First-principles data

Calculations on the orthorhombic SnCdPbTe₃(010) surface [Imm2] (6.3 Å thick) with BEEF-vdW (remark: doubtful: it includes the strain energy of another functional's geometry) yield a surface energy of 0.2 J/m2.

With PET-MAD-S 1.6 (machine-learned potential), we obtain for the rhombohedral Sn₃Au₂(101̄1) surface [R3̄c] (11.7 Å thick) a surface energy of 0.5 J/m2.

With PBEsol, we obtain for monoclinic platinum digermanide (PtGe₂) [P2₁/c] a volume of 18 Å³/atom. When PtGe2 (Pnnm) is measured, the volume is 17.39 Å³/atom (diffraction).

With rVV10, we obtain for monoclinic V₂TiHfSe₈ [C2/m] a formation energy of -0.9 eV/atom.

Calculations on SrScSb [P4/nmm] with PBEsol yield a formation energy of -0.8 eV/atom.

With PBEsol, we obtain for the orthorhombic HgCuSI(100) surface [Pna2₁] (10.6 Å thick) an electron affinity of 4.1 eV.

With r²SCAN, we obtain for a neutral vacant barium site (site 2 of 2) in trigonal Bi₂ScBa₃O₉ [P3̄m1] (30 atoms/cell) a mean outward shift of the defect site's first shell of neighbours of 0.087 Å and a largest shift of a host atom of 0.177 Å.

With SevenNet-0 (machine-learned potential), we obtain for Sr4Ni3PdSe8 [C2/m] (remark: doubtful: it relaxed to a cell whose proportions differ from the given one's by over 8%) a volume of 26 Å³/atom.

With HLE17, we obtain for YZr2Ni9 [P4/mmm] (remark: doubtful) a density of states within about 0.4 eV of the Fermi level of 0.151 states/eV per atom.

With PBEsol, we obtain for cubic ZrAg₃NaS₄ [P4̄3m] (remark: doubtful: two programs disagree under PBEsol) a Poisson's ratio (Hill average) of 0.336, a transverse speed of sound in a polycrystal of 1.841 km/s and an elastic Debye temperature of 212.4 K.

Calculations on the tetragonal PdSrTe(110) surface [I4₁md] (14.1 Å thick) with SCAN+rVV10 yield an electron affinity of 3.2 eV.

Calculations on the (100) surface of Ga3Al2Sb5 [C2] (9.7 Å film) with PBEsol yield an electron affinity of 4.2 eV.

With PBEsol, we obtain for Zr2TiAu [P4/mmm] a density of states within about 0.2 eV of the Fermi level of 0.878 states/eV per atom and a mean Fermi velocity of 2.641 10⁵ m/s.

Calculations on a neutral vacant zirconium site in trigonal CrZrGe [P31m] (27 atoms per supercell, pure elements as reference) with r2SCAN+rVV10 yield a formation energy of 3.9 eV.

With optPBE-vdW, we obtain for neutral platinum on the rhodium site in orthorhombic PtRhV₂ [Cmmm] (32 atoms/cell) a density of states within about 0.4 eV of the Fermi level of 0.904 states/eV per atom.

With PBEsol, we obtain for cobalt substituting for calcium in titanite-type CaGe₂O₅ [C2/c] (1/4 substitution) a net spin moment of the cell of 3 μB and a largest spin moment on one atom of 2.512 μB.